First-principles data

Formula  Symmetry  System  Functional  Result  observed
rhombohedral NaO3I  R3m, no. 160  -  PET-OMAD-S (machine-learned potential)  volume 16.6 Å³ per atom  NaO3I (Pna21): volume = 14.94 Å³/atom (diffraction)
monoclinic titanium palladium nickel silicide Ti2PdNiSi4  Pm, no. 6  -2.4% strain applied along the [010] axis  r²SCAN  volume 13.7 Å³ per atom  -
orthorhombic iron cobalt silicide FeCoSi  Pnma, no. 62  (010) biaxial strain, ε = -1.2%  MACE-MPA-0 (machine-learned potential)  volume 10.9 Å³ per atom  -
rhombohedral Pb4CdSe2Te3  R3m, no. 160  -  r²SCAN  mean electron mass 0.56 electron masses  -
cubic zirconium titanium selenide Zr3TiSe8  P-43m, no. 215  -  MACE-MPA-0 (machine-learned potential)  volume 23.8 Å³ per atom  -
hexagonal hafnium scandium gallium nitride Hf4ScGaN2  P-6m2, no. 187  +2% strain applied along the [1-100] axis  r²SCAN  density of states within about 0.2 eV of the Fermi level 0.464 states/eV per atom; energy relative to the unstrained cell 4.645 meV/atom; uniaxial stress, positive in tension 4.580 GPa  -
cubic intermetallic W2MoNi  Fm-3m, no. 225  in the unit cell of Ti2MoNi  BEEF-vdW  largest spin moment on one atom 0.000 μB  -
orthorhombic intermetallic HfMnCoPt  Pmmm, no. 47  -  BLYP  computed band gap 0.00 eV  -
trigonal nickel diselenide (NiSe2)  P-3m1, no. 164  -  LDA  density of states within about 0.2 eV of the Fermi level 0.459 states/eV per atom; mean Fermi velocity 5.633 10⁵ m/s  -
VSnS2Se2  Pm  +3% biaxial strain in the (100) plane  r²SCAN+rVV10  net moment 0.15 μB per atom  -
orthorhombic intermetallic V2Cr2Al5  Immm, no. 71  (001) biaxial strain, ε = +2%  rVV10  net moment 0.21 μB per atom  -
trigonal intermetallic RuCoNi  P3m1, no. 156  -  GGA-PBEsol  density of states within about 0.2 eV of the Fermi level 1.183 states/eV per atom; spin polarisation near the Fermi level -35.80 %; largest spin moment on one atom 1.833 μB  -